DFT results

[PET-MAD-S 1.6 (machine-learned potential)] bcc elemental potassium, (110) slab, 11.2 Å thin film: γ_surf = 0.11 J/m^2; vs lab value: K (bcc, Im-3m): mean surface energy = 0.149 J/m²
[PBE+D3(BJ)] ordered MoS1.5Te0.5 [P3m1], neutral S monovacancy (site 2 of 3), 24-atom supercell, referenced to the pure elements: energy of formation = 3.54 eV
[HSE06@PBE] SnSSe [P-3m1], sheet, 1 layer: computed Eg (direct) = 2.097 eV
[PET-MAD-S 1.6 (machine-learned potential)] In4Al4P4Sb3As [R3m]: average volume per atom = 26.6 Å³ per atom
[DFT (LDA)] TaSnSe4 [P2/m], sheet, N = 3 layers: cleaving energy = 0.36 J/m^2
[DFT-PBE] Na2BiSbO4 [C2]: electron effective mass = 0.44 m₀
[PBE0] ordered Cd0.5Hg0.5Te [P-4m2]: computed Eg = 1.22 eV
[optB88-vdW] Ba2LaRuO6 [R-3]: average volume per atom = 16.0 Å³ per atom; vs lab value: Ba2LaRuO6 (P-1): volume = 15.59 Å³/atom (diffraction)
[DFT-PBEsol] InAl5N6 [P3m1]: lattice parameter along the a axis = 3.160 angstrom, lattice parameter c = 15.63 angstrom
[DFT-r2SCAN] WMo3C4 [Imm2], (100) surface, 5.8 Å film (remark: doubtful: it includes the strain energy of another functional's geometry): γ_surf = 3.70 J/m^2
[DFT-PBE] ordered RbCl0.5Br0.5 [P4/mmm]: maximum phonon frequency at Γ (simulation cell) = 95.37 cm^-1
[DFT-PBE] Cd3Zn2S5 [Cm], neutral Zn vacancy (site 2 of 2), 30-atom cell: average outward movement of the atoms coordinating the defect site = 0.028 angstrom, largest displacement of a host atom = 0.119 angstrom
[LAK] Na [Im-3m]: average volume per atom = 37.3 Å³ per atom; vs lab value: volume = 37.71 Å³/atom (5 K, diffraction)
[DFT (LDA)] ferroelectric LiNbO3 [R3c], (11-20) surface, 5.1 Å film: ionization energy = 6.52 eV
[PBE+D3] Cd6S3SeTe2 [P3m1], P replacing Te (site 1 of 2), 1/6 substitution (remark: doubtful: it includes the strain energy of another functional's geometry): substitutional energy = 1.04 eV
[DFT-PBEsol] Li2HfMoO6 [R3]: lattice parameter along the a axis = 5.147 angstrom, lattice parameter c = 13.77 angstrom